Relaxed structures from a DFT study of Gd on B's site in BP (F-43m)

They can include metastable forms and reference structures, such as a clean host or a free molecule. Learned potentials proposed many of the starting structures, and made any amorphous part.

A periodic cell (B26GdP27, charge -2), relaxed in HSE06 with forces of up to 0.20 eV/Å left:
54
Lattice="-6.8043 0 6.8043 0 6.8043 6.8043 -6.8043 6.8043 0" pbc="T T T"
Gd -6.161 6.179 0.151
B -2.337 0.062 2.336
B -0.061 2.343 2.336
P -3.422 3.423 3.384
P -5.711 5.712 3.364
P -7.979 7.982 3.406
B -4.483 0.076 4.536
B -9.054 4.538 4.525
B -0.078 4.491 4.545
B -4.569 4.569 4.512
B -6.833 6.835 4.528
B -4.539 9.057 4.526
B -2.303 2.303 4.573
P -5.693 3.425 5.647
P -3.424 5.693 5.648
P -7.95 5.693 5.654
P -10.23 7.97 5.693
P -5.693 7.952 5.654
P -7.97 10.233 5.694
B -4.53 2.348 6.812
B -2.346 4.529 6.813
B -6.822 4.559 6.804
B -9.078 6.833 6.807
B -4.557 6.824 6.804
B -6.835 9.078 6.807
P -7.956 3.41 7.923
P -10.207 5.69 7.883
P -5.686 5.687 7.933
P -7.947 7.949 7.932
P -3.408 7.959 7.923
P -10.239 10.238 7.918
P -5.692 10.208 7.88
P -12.377 8.23 8.116
P -8.218 12.379 8.108
B -9.094 4.553 9.061
B -4.561 4.561 9.087
B -11.335 6.849 9.079
B -6.815 6.814 9.092
B -9.087 9.088 9.059
B -4.552 9.097 9.057
B -6.849 11.336 9.078
P -7.95 5.672 10.204
P -10.199 7.926 10.188
P -5.671 7.951 10.2
P -12.533 10.221 10.221
P -7.923 10.199 10.186
P -10.212 12.529 10.214
B -9.076 6.824 11.331
B -6.823 9.074 11.331
P -11.926 11.932 11.866
P -7.883 7.879 12.435
P -10.119 10.122 12.444
B -9.006 9.011 13.589
B -11.198 11.201 13.575

A periodic cell (B26GdP27, charge -1, net moment 1 μB), relaxed in HSE06 with forces of up to 0.22 eV/Å left:
54
Lattice="-6.8043 0 6.8043 0 6.8043 6.8043 -6.8043 6.8043 0" pbc="T T T"
Gd -6.216 6.212 0.253
B -2.332 0.061 2.325
B -0.058 2.34 2.324
P -3.42 3.421 3.38
P -5.707 5.709 3.371
P -7.965 7.969 3.394
B -4.496 0.069 4.518
B -2.294 2.295 4.548
B -9.061 4.543 4.528
B -0.067 4.502 4.522
B -4.563 4.564 4.509
B -6.829 6.831 4.527
B -4.543 9.064 4.528
P -5.692 3.425 5.642
P -3.424 5.692 5.642
P -7.946 5.687 5.652
P -5.685 7.948 5.651
P -10.221 7.969 5.676
P -7.967 10.225 5.678
B -4.515 2.352 6.787
B -2.348 4.517 6.788
B -6.816 4.556 6.8
B -9.077 6.828 6.796
B -4.553 6.818 6.8
B -6.828 9.076 6.795
P -7.952 3.41 7.916
P -10.2 5.688 7.893
P -5.683 5.685 7.928
P -7.948 7.949 7.929
P -3.407 7.955 7.916
P -10.234 10.235 7.912
P -5.689 10.199 7.892
P -12.313 8.275 8.139
P -8.263 12.315 8.137
B -9.087 4.548 9.06
B -4.559 4.561 9.081
B -11.32 6.849 9.088
B -6.813 6.814 9.078
B -9.087 9.088 9.059
B -4.547 9.089 9.059
B -6.848 11.319 9.089
P -7.953 5.679 10.196
P -10.191 7.933 10.202
P -5.678 7.953 10.195
P -12.528 10.221 10.213
P -7.931 10.191 10.202
P -10.213 12.528 10.21
B -9.071 6.824 11.338
B -6.823 9.068 11.34
P -11.978 11.982 11.907
P -10.133 10.136 12.448
P -7.887 7.882 12.451
B -9.018 9.021 13.587
B -11.224 11.224 13.574

A periodic cell (B26GdP27, charge +2), relaxed in DD-RSH-CAM with forces of up to 0.15 eV/Å left:
54
Lattice="-6.8043 0 6.8043 0 6.8043 6.8043 -6.8043 6.8043 0" pbc="T T T"
Gd -6.807 6.814 0.821
P -3.401 3.404 3.326
P -5.699 5.703 3.341
P -7.907 7.912 3.344
B -2.257 2.264 4.446
B -4.546 4.546 4.445
B -6.803 6.807 4.516
P -5.678 3.449 5.595
P -7.934 5.675 5.64
P -3.451 5.683 5.591
P -10.156 7.931 5.591
P -5.672 7.939 5.641
P -7.928 10.166 5.595
B -4.472 2.328 6.602
B -2.33 4.482 6.602
B -6.792 4.55 6.777
B -9.059 6.815 6.777
B -4.546 6.798 6.777
B -6.814 9.063 6.777
P -7.929 3.416 7.885
P -10.195 5.679 7.885
P -5.676 5.681 7.913
P -7.93 7.932 7.913
P -3.411 7.933 7.886
P -5.676 10.197 7.884
P -10.205 10.209 8.055
P -11.935 8.482 8.207
P -8.476 11.936 8.206
B -9.064 4.546 9.035
B -4.542 9.068 9.035
B -6.771 2.349 9.067
B -4.582 4.586 9.116
B -11.269 6.836 9.064
B -6.803 6.807 9.057
B -2.339 6.776 9.067
B -9.024 9.028 9.115
B -6.834 11.267 9.064
P -7.939 5.671 10.171
P -10.167 7.927 10.248
P -5.667 7.942 10.171
P -10.245 12.49 10.25
P -7.921 10.166 10.251
P -12.489 10.253 10.253
B -6.823 4.56 11.331
B -9.059 6.785 11.321
B -4.548 6.828 11.323
B -11.334 9.082 11.347
B -6.783 9.055 11.328
B -9.076 11.335 11.347
P -7.975 7.967 12.382
P -12.437 12.452 12.388
P -10.205 10.208 12.48
B -9.066 9.069 13.57
B -11.343 11.347 13.571

A periodic cell (B26GdP27, charge +1, net moment 1 μB), relaxed in DD-RSH-CAM with forces of up to 0.16 eV/Å left:
54
Lattice="-6.8043 0 6.8043 0 6.8043 6.8043 -6.8043 6.8043 0" pbc="T T T"
Gd -6.809 6.817 0.815
P -3.4 3.405 3.348
P -5.684 5.689 3.369
P -7.92 7.926 3.373
B -2.264 2.273 4.484
B -4.536 4.539 4.482
B -6.802 6.807 4.529
P -5.684 3.425 5.608
P -7.938 5.671 5.646
P -3.424 5.688 5.606
P -10.181 7.927 5.607
P -5.666 7.944 5.646
P -7.92 10.191 5.609
B -4.495 2.311 6.642
B -2.307 4.501 6.642
B -6.793 4.545 6.781
B -9.066 6.815 6.781
B -4.539 6.8 6.781
B -6.81 9.07 6.781
P -7.93 3.412 7.894
P -10.198 5.678 7.895
P -5.671 5.677 7.913
P -7.933 7.938 7.913
P -3.405 7.936 7.895
P -10.205 10.21 7.945
P -5.672 10.203 7.894
P -11.93 8.486 8.287
P -8.478 11.933 8.287
B -9.065 4.544 9.045
B -4.539 9.07 9.045
B -6.795 2.342 9.095
B -4.558 4.563 9.08
B -11.275 6.812 9.09
B -6.802 6.808 9.053
B -2.331 6.802 9.094
B -9.046 9.052 9.079
B -6.808 11.275 9.091
P -7.935 5.674 10.176
P -10.164 7.932 10.229
P -5.669 7.94 10.176
P -7.925 10.167 10.231
P -12.483 10.255 10.234
P -10.246 12.487 10.232
B -6.806 4.554 11.328
B -9.063 6.801 11.318
B -4.543 6.813 11.322
B -11.333 9.082 11.34
B -6.797 9.064 11.323
B -9.075 11.337 11.34
P -7.975 7.971 12.38
P -12.437 12.453 12.391
P -10.203 10.209 12.472
B -9.068 9.074 13.572
B -11.338 11.344 13.572

A periodic cell (B26GdP27), relaxed in DD-RSH-CAM with forces of up to 0.19 eV/Å left:
54
Lattice="-6.8043 0 6.8043 0 6.8043 6.8043 -6.8043 6.8043 0" pbc="T T T"
Gd -6.815 6.817 0.803
P -3.401 3.405 3.351
P -5.675 5.677 3.375
P -7.932 7.937 3.379
B -2.271 2.277 4.498
B -4.532 4.533 4.496
B -6.802 6.807 4.524
P -5.69 3.406 5.604
P -7.942 5.667 5.639
P -3.405 5.691 5.603
P -10.202 7.923 5.604
P -5.663 7.946 5.639
P -7.916 10.208 5.606
B -4.513 2.297 6.652
B -2.29 4.513 6.652
B -6.796 4.539 6.773
B -9.072 6.814 6.773
B -4.534 6.799 6.773
B -6.81 9.074 6.773
P -7.933 3.406 7.889
P -10.204 5.675 7.89
P -5.668 5.673 7.903
P -7.937 7.94 7.902
P -3.402 7.938 7.891
P -10.205 10.209 7.856
P -5.671 10.207 7.888
P -11.916 8.501 8.346
P -8.493 11.918 8.345
B -9.066 4.543 9.04
B -4.543 4.546 9.043
B -6.803 6.807 9.04
B -9.063 9.067 9.042
B -4.539 9.071 9.04
B -6.815 2.336 9.101
B -11.281 6.792 9.095
B -2.328 6.82 9.099
B -6.79 11.279 9.096
P -7.933 5.675 10.17
P -10.165 7.933 10.201
P -5.672 7.937 10.17
P -7.928 10.166 10.202
P -12.481 10.253 10.205
P -10.246 12.484 10.204
B -6.792 4.547 11.314
B -9.068 6.816 11.306
B -4.54 6.797 11.31
B -11.334 9.08 11.324
B -6.813 9.069 11.31
B -9.074 11.337 11.324
P -7.974 7.97 12.372
P -12.438 12.45 12.383
P -10.204 10.208 12.454
B -9.073 9.076 13.559
B -11.335 11.339 13.56

A periodic cell (B26GdP27, charge -2), relaxed in DD-RSH-CAM with forces of up to 0.11 eV/Å left:
54
Lattice="-6.8043 0 6.8043 0 6.8043 6.8043 -6.8043 6.8043 0" pbc="T T T"
Gd -6.162 6.181 0.165
B -2.338 0.063 2.337
B -0.062 2.345 2.336
P -3.421 3.422 3.381
P -5.712 5.713 3.364
P -7.979 7.982 3.403
B -4.488 0.075 4.537
B -9.055 4.537 4.525
B -0.077 4.496 4.546
B -4.568 4.569 4.51
B -6.834 6.836 4.528
B -4.538 9.058 4.526
B -2.303 2.303 4.571
P -5.695 3.426 5.645
P -3.425 5.694 5.646
P -7.951 5.693 5.652
P -10.229 7.969 5.69
P -5.693 7.952 5.652
P -7.969 10.232 5.692
B -4.529 2.349 6.807
B -2.347 4.528 6.809
B -6.822 4.56 6.804
B -9.078 6.832 6.807
B -4.558 6.824 6.804
B -6.834 9.078 6.806
P -7.956 3.411 7.922
P -10.202 5.69 7.884
P -5.687 5.688 7.932
P -7.946 7.949 7.931
P -3.408 7.959 7.921
P -10.239 10.238 7.915
P -5.692 10.203 7.881
P -12.366 8.24 8.123
P -8.226 12.37 8.114
B -9.093 4.551 9.063
B -4.562 4.561 9.085
B -11.331 6.848 9.083
B -6.815 6.815 9.091
B -9.087 9.088 9.059
B -4.551 9.096 9.059
B -6.848 11.333 9.081
P -7.95 5.675 10.202
P -10.197 7.926 10.189
P -5.674 7.952 10.198
P -12.533 10.223 10.22
P -7.923 10.197 10.186
P -10.214 12.528 10.213
B -9.076 6.824 11.333
B -6.824 9.074 11.332
P -11.927 11.932 11.867
P -7.883 7.879 12.436
P -10.118 10.122 12.443
B -9.007 9.012 13.591
B -11.197 11.199 13.578

A periodic cell (B26GdP27, charge -1, net moment 1 μB), relaxed in DD-RSH-CAM with forces of up to 0.25 eV/Å left:
54
Lattice="-6.8043 0 6.8043 0 6.8043 6.8043 -6.8043 6.8043 0" pbc="T T T"
Gd -6.218 6.214 0.261
B -2.333 0.063 2.326
B -0.06 2.341 2.324
P -3.419 3.421 3.378
P -5.708 5.709 3.371
P -7.965 7.969 3.392
B -4.5 0.069 4.519
B -2.294 2.295 4.547
B -9.061 4.543 4.528
B -0.067 4.505 4.523
B -4.562 4.563 4.508
B -6.829 6.832 4.527
B -4.543 9.064 4.528
P -5.694 3.425 5.64
P -3.424 5.694 5.641
P -7.947 5.687 5.651
P -5.685 7.948 5.65
P -10.22 7.968 5.674
P -7.966 10.224 5.676
B -4.515 2.352 6.783
B -2.348 4.516 6.784
B -6.816 4.557 6.8
B -9.077 6.827 6.796
B -4.554 6.818 6.801
B -6.827 9.076 6.795
P -7.953 3.411 7.915
P -10.198 5.688 7.893
P -5.684 5.686 7.927
P -7.948 7.949 7.928
P -3.408 7.956 7.915
P -10.234 10.236 7.909
P -5.689 10.196 7.892
P -12.305 8.282 8.145
P -8.27 12.308 8.143
B -9.086 4.548 9.061
B -4.559 4.561 9.08
B -11.318 6.847 9.09
B -6.813 6.814 9.078
B -9.087 9.088 9.059
B -4.547 9.088 9.06
B -6.846 11.317 9.092
P -7.953 5.681 10.195
P -10.19 7.934 10.202
P -5.68 7.954 10.194
P -12.527 10.222 10.212
P -7.931 10.19 10.202
P -10.214 12.527 10.21
B -9.07 6.825 11.339
B -6.824 9.068 11.341
P -11.975 11.979 11.904
P -10.133 10.136 12.447
P -7.886 7.881 12.452
B -9.019 9.022 13.588
B -11.223 11.222 13.576
